PBE+D3(BJ) run on bismuth oxyselenide (space group I4/mmm, No. 139), -3% uniaxial deformation along [001] finished: strain energy per atom = 5.922 meV atom⁻¹, uniaxial stress σ (positive in tension) = -3.395 GPa
revPBE run on Ir2Cu (space group I4/mcm) (remark: doubtful: it includes the strain energy of another functional's geometry) finished: ΔEf = 0.46 eV/atom
LDA run on Ga2Sb3N4As (space group Imm2, No. 44) finished: mean atomic volume = 16.6 Å³ per atom
PBEsol run on ZrHf3O8 (space group P-42m, No. 111), -1% uniaxial deformation along [001] finished: mean atomic volume = 10.8 Å³ per atom
rev-vdW-DF2 run on alpha-lead(II) oxide, -0.5% (001) biaxial strain (remark: without LO-TO splitting) finished: highest phonon wavenumber at q = 0 (without LO–TO splitting) = 403 cm-1
PBEsol run on Al4Se3S, 2D sheet finished: IP = 5.96 eV
PBE run on MoHf2CN2 (space group P3m1, No. 156), -0.5% (0001) biaxial strain finished: mean atomic volume = 11.4 Å³ per atom
PBE run on InCd2Ag4Pd (space group R-3m, No. 166), under 4.5 GPa finished: relative change in volume ΔV/V0 = -4.682 %
revPBE run on SiGe3 (space group R3m, No. 160) (remark: doubtful: it includes the strain energy of another functional's geometry) finished: ΔEf = 0.03 eV/atom
SevenNet-0+D3(BJ) (machine-learned potential) run on AlGa3In2P6 (space group P3m1, No. 156) finished: ΔEf = -0.33 eV/atom
PET-MAD-S 1.6+D3(BJ) (machine-learned potential) run on W4Se7Te (space group P3m1) finished: mean atomic volume = 21.3 Å³ per atom
revPBE run on CoMgO2 (space group P3m1, No. 156) (remark: not the ground state; doubtful: it includes the strain energy of another functional's geometry) finished: ΔEf = -1.49 eV/atom
HSE06@PBE run on ZrHfGe2O8 (space group I-4, No. 82), ε_biax = -4.5% in the (001) plane, all other strains zero finished: calculated lowest direct band-gap energy E_dir = 6.855 eV
PET-MAD-S 1.6 (machine-learned potential) run on rutile tin dioxide (space group P42/mnm, No. 136), +1.2% (110) biaxial strain (remark: without LO-TO splitting) finished: highest phonon wavenumber at q = 0 (without LO–TO splitting) = 741 cm-1; vs measured: unstrained SnO2 (rutile, P42/mnm): highest zone-centre phonon 779.2 cm⁻¹ (powder, Raman)
optB86b-vdW run on lonsdaleite germanium, -0.8% (10-10) biaxial strain (remark: doubtful: the k-mesh, or the interpolation on it, may be too coarse) finished: lowest optical phonon frequency at Γ (imaginary shown as negative) = 42.93 cm-1
GFN1-xTB (tight binding) run on wurtzite gallium arsenide (space group P63mc, No. 186) finished: mean atomic volume = 24.1 Å³ per atom; vs measured: GaAs (F-43m): volume 22.59 Å³/atom (diffraction)